## MgMnGe [P4/nmm]
r2SCAN results
site magnetic moment (max.): 3.58 μB
μ0M: 0.00 T
magnitude of the spin polarization at the Fermi level: 0.00 %
E(lowest non-FM order) − E(FM): -150 meV per magnetic atom
observed: ordered moment 3.3 μB (powder, for Mn, 2 K, neutron diffraction)

## cubic spinel CoFe₂O₄
HSE06 results
calculated band-gap energy: 1.69 eV

## Bi₂Ge₂Se₅ [P-3m1]
HSE06+D3 results
calculated band-gap energy: 0.56 eV

## ScHf₂N₃ [P-3m1], (10-13) face
r2SCAN results
surface energy γ: 1.96 J m-2

## AlN
r²SCAN+rVV10 results
mean atomic volume: 10.3 Å³/atom
observed: volume 10.43 Å³/atom (diffraction)

## NiAs2 [C2/c]
HSE06 results
calculated lowest direct bandgap: 1.31 eV
mass density: 6.54 g/cm^3
energy relative to competing phases: 20 meV atom⁻¹
observed: NiAs2 (rammelsbergite, Pnnm): density 7.1 g/cm³; NiAs2 (β, rammelsbergite, marcasite type, Pnnm): band gap 0.05 eV (ceramic, approximate thermal gap from 400-500 K data, sintered sample, resistivity versus temperature)

## Ag₂MgSiSe₃S [Cm]
derived from r²SCAN and from the RPA on formation and cohesion (on r²SCAN's orbitals) results
RPA formation energy minus that of the density functional: -0.01 eV atom⁻¹

## Ag₄(SO₄)Te [P2₁3], (210) face
r2SCAN results
surface energy γ: 0.42 J m-2

## Cd2Zn [P42/mnm], no spin
r2SCAN results
mean atomic volume: 23.9 Å³/atom

## VO [Pmmn]
PBEsol+DMFT at 600 K results
percentage of magnetic-ion-derived states at the poorer edge of the DMFT gap Eg, reported as 0 if Eg is zero or set by a wide band: 92 %

## BaCuB₂O₅ [C2]
r²SCAN+U results
mass density: 4.24 g/cm^3
energy relative to competing phases: 7 meV atom⁻¹

## Fe4CoAl [P3m1], (11-22) surface
r2SCAN results
surface energy γ: 2.54 J m-2

## nickeline (NiAs) [P63/mmc], (11-24) surface, no spin
r2SCAN results
workfunction: 4.92 eV

## Ti₃MoGa₂ [P-3m1], (10-12) face
r2SCAN results
workfunction: 4.52 eV

## TiIrGe [Ima2]
r²SCAN+DMFT at 600 K with a fixed double counting, paramagnetic results
paramagnetic DMFT band gap: 0.0 eV
m*/m_band (DMFT): 1.18
DMFT instantaneous local magnetic moment: 1.627 μB
long-lived local magnetic moment (DMFT): 0.33 μB
observed: TiIrGe (Pnma): band gap 0 eV (a metal, no gap)

## Sc₆Fe₂In [Immm]
r2SCAN results
formation enthalpy: -0.17 eV atom⁻¹

## Ca₂Al₃Si [P6/mmm]
r2SCAN results
mean atomic volume: 23.8 Å³/atom

## Al₂AsP [P-4m2]
r2SCAN results
mass density: 3.06 g/cm^3
energy relative to competing phases: 7 meV atom⁻¹
cohesive energy Ec: 4.04 eV atom⁻¹

## CaZrSi₂O₇ [C2]
HSE06 results
calculated lowest direct bandgap: 6.62 eV

## LiP [P21/c]
diffusion Monte Carlo on cohesion (with LDA's fixed nodes) results
atomisation energy per atom calculated with diffusion QMC: 3.07 eV atom⁻¹

## MnNi₃Ge₂ [P6₃/mmc]
r2SCAN results
K0: 150 GPa

## CsSc(SeO₄)₂ [P-3]
r²SCAN+rVV10 results
shear modulus: 18 GPa
modulus of elasticity in tension: 43 GPa

## Ag₂GeTeS₂ [Cmc2₁]
HSE06 results
calculated lowest direct bandgap: 1.39 eV

## Br₃Cl [Amm2]
rev-vdW-DF2 results
net magnetization: 0.00 Bohr magnetons per atom

## ThPt [Cmcm]
r2SCAN results
net magnetization: 0.00 Bohr magnetons per atom

## Nb₃Al₂ [P4/mbm]
r2SCAN results
mass density: 6.46 g/cm^3
energy relative to competing phases: 36 meV atom⁻¹
cohesive energy Ec: 5.63 eV atom⁻¹
density of states at the Fermi level: 0.37 per eV per atom

## RuSe₂ [Pa-3]
derived from r²SCAN and from the RPA on formation and cohesion (on r²SCAN's orbitals) results
absolute deviation of the functional's formation energy E_f from the RPA value: 0.02 eV atom⁻¹

## Sc₄Ru₇Ge₆ [Im-3m]
r2SCAN results
mean atomic volume: 15.7 Å³/atom

## Cu5V2O10 [P21/c]
r²SCAN+U+rVV10 results
shear modulus: 34 GPa
modulus of elasticity in tension: 89 GPa

## Ba₄Ir₂O₉ [P-3m1]
r2SCAN results
highest zone-centre vibrational wavenumber excluding the longitudinal-optical (LO) shift: 756 cm^-1

## ScHfSi2 [P21/m], (001) surface
r2SCAN results
surface energy γ: 1.52 J m-2

## Ba₅OS₄ [R-3m]
r2SCAN results
mass density: 4.54 g/cm^3
energy relative to competing phases: 57 meV atom⁻¹
cohesive energy Ec: 4.92 eV atom⁻¹